DFT results

DFT-r2SCAN predicts that Li2CoGeO4 (No. 7) has a largest local moment of 2.43 μB, a saturation magnetic polarisation Js of 0.00 T and a lowest energy among non-FM spin configurations, referenced to FM of -3 meV per magnetic atom.

DFT-r2SCAN gives barium iron aluminum hydride (Ba2Fe2Al2H13) (No. 156) a mass per unit volume of 4.10 g/cc, an energy above the convex hull of competing phases of 18 meV per atom and an atomisation energy per atom of 2.99 eV/atom.

HSEsol predicts that lead bromide (PbBr2) (No. 14) has a calculated minimum direct energy gap of 3.64 eV and a mass per unit volume of 6.12 g/cc. Measurements on PbBr2 (Pnma) find a band gap of 4.1 eV (8 K, two-photon excitation spectroscopy) and a density of 6.66 g/cm³.

DFT-HSE06 gives rubidium lead gallium oxide (RbPbGaO4) (No. 82) an E_form of -1.3 eV/atom.